monoclinic TiFeTe4 (P2/m) (-3% biaxial strain in (100), no Poisson relaxation) was studied in rVV10, where its electronic density of states near the Fermi level (within about 0.4 eV) equals 0.737 states/eV per atom, its largest local magnetic moment (spin contribution) equals 1.382 Bohr magnetons and its mean in-plane stress σ_∥ (positive = tensile) equals -3.295 GPa.

orthorhombic YInAl2N4 (Pmmm) (pressure: 5 GPa) was studied in GGA-PBEsol, where its maximum first-shell bond length around aluminum equals 2.245 Å and its volume strain ε_V equals -2.357 %.

Within GGA-PBEsol, cubic Ni4TiPbO8 (F-43m) (remark: not the ground state; without LO-TO splitting) is found to have a highest phonon wavenumber at q = 0 (without LO–TO splitting) of 638 1/cm.

SrCuSb (F-43m) was studied in PBE+D3 (remark: doubtful), where its VRH shear modulus G equals 18.85 GPa, its VRH Young's modulus equals 50.80 GPa, its single-crystal elastic constant C11 equals 115.1 GPa, its single-crystal elastic constant C12 equals 25.75 GPa, its single-crystal elastic constant C44 equals 9.64 GPa and its Voigt-Reuss-Hill Poisson ratio ν_VRH equals 0.348. In the lab, SrCuSb (P63/mmc) shows a shear modulus of 35 GPa (polycrystal, 99% dense, 295 K, sing-around ultrasonics) and a Young's modulus of 85 GPa (polycrystal, 99% dense, 295 K, sing-around ultrasonics).

orthorhombic Er2Mn2Rh3C4 (Fmmm) was studied in GGA-PBE, where its heat of formation equals -0.23 eV atom⁻¹.

monoclinic Cu6SbAsS8 (Pm) (-2.4% isotropic strain within the (100) plane) was studied in GGA-PBE, where its maximum first-shell bond length around copper equals 2.303 Å and its strain component in the direction normal to (100) equals 1.537 %.

trigonal CdHgZnS3 (P3m1) was studied in GGA-PBEsol, where its volume equals 23.0 Å³ per atom.

CsNaPb2I6 (P4/mmm) was studied in PET-OMat-S+D3(BJ) (machine-learned potential), where its volume equals 50.7 Å³ per atom.

Within PET-OMat-S (machine-learned potential), Na9Si4 (Cmcm) is found to have a lowest q = 0 optical phonon frequency ν_opt (minus sign if imaginary) of 19.74 1/cm.

Within GGA-PBE, trigonal ordered Sn0.25Ge0.375Si0.375 (P3m1) is found to have a volume of 25.4 Å³ per atom.

rhombohedral potassium lutetium sulfide (KLuS2) (R-3m) was studied in PET-OMat-S (machine-learned potential), where its volume equals 25.0 Å³ per atom. Experimentally, it has a volume of 24.61 Å³/atom (301 K, diffraction).

Within MACE-MPA-0 (machine-learned potential), hexagonal MoSeTe (P6_3mc) (remark: doubtful: it includes the strain energy of another functional's geometry) is found to have a heat of formation of -0.46 eV atom⁻¹.

tetragonal TiNbC2 (P4/mmm) was studied in GGA-PBE, where its single-crystal elastic constant C13 equals 110.9 GPa, its single-crystal elastic constant C33 equals 625.5 GPa, its single-crystal elastic constant C44 equals 185.4 GPa, its Voigt-Reuss-Hill Poisson ratio ν_VRH equals 0.201, its longitudinal acoustic velocity (polycrystalline average) equals 9.348 km/s and its transverse elastic wave velocity in the polycrystal equals 5.716 km/s.

Within GGA-PBEsol, an ultrathin sheet of NbW3O8 is found to have a ⟨d_NN⟩ of 2.022 Å, a thickness between the outermost atoms of 2.420 Å, an a-axis lattice constant of 2.845 Å, a b of 9.872 Å and a ⟨d_NN⟩ (O site, 3-fold coordination) of 2.038 Å.

An ultrathin sheet of CdMnCl4 (uniaxial strain of -1% in the sheet plane, transverse to the shortest primitive vector) was studied in GGA-PBE, where its electron affinity equals 4.20 eV.

Within GGA-PBEsol, monoclinic aluminium niobate (C2/m) is found to have a ⟨d_NN⟩ (Al site, 6-fold coordination) of 1.913 Å.

Within DFT-LDA, tetragonal Mn3FePt12 (P4/mmm) is found to have a crystal density of 18.71 g/cm3, a ⟨d_NN⟩ of 2.712 Å, an a-axis lattice constant of 3.844 Å, a c of 15.39 Å and a ⟨d_NN⟩ (Pt site, 12-fold coordination) of 2.719 Å.

Within GGA-PBE, a sheet of PbO is found to have a ⟨d_NN⟩ of 2.349 Å, a thickness between the outermost atoms of 2.387 Å, an a-axis lattice constant of 4.045 Å and a ⟨d_NN⟩ (Pb site, 4-fold coordination) of 2.349 Å.

cubic GdLaPd4 (F-43m) (-2% isotropic strain within the (001) plane) was studied in GGA-PBEsol, where its volume equals 18.6 Å³ per atom.

Within GGA-PBEsol, Zn2SSe (P3m1) (+1% biaxial strain in the (0001) plane) is found to have a m_h* (harmonic average over directions) of 0.330 m_0, an elastic strain energy of 1.598 meV atom⁻¹ and a mean in-plane stress σ_∥ (positive = tensile) of 1.378 GPa.

Within PET-OMat-S (machine-learned potential), cubic tin(IV) selenide (SnSe2) (Pa-3) is found to have a volume of 26.2 Å³ per atom. Experiment gives SnSe2 (P-3m1) a volume of 25.73 Å³/atom (diffraction).

antifluorite beryllium carbide (+2.4% isotropic strain within the (110) plane) was studied in DFT-LDA, where its theoretical E_g equals 1.03 eV.

Within MACE-MPA-0 (machine-learned potential), tetragonal Mg4GeSiO8 (I-4) is found to have a single-crystal elastic constant C44 of 64.28 GPa, a Voigt-Reuss-Hill Poisson ratio ν_VRH of 0.305, a longitudinal acoustic velocity (polycrystalline average) of 6.843 km/s, a transverse elastic wave velocity in the polycrystal of 3.625 km/s and an elastic-constant Debye temperature T_D of 524.6 K.

Hg2STe (P3m1) (-1% biaxial strain in the (0001) plane) was studied in GGA-PBEsol, where its volume equals 29.6 Å³ per atom.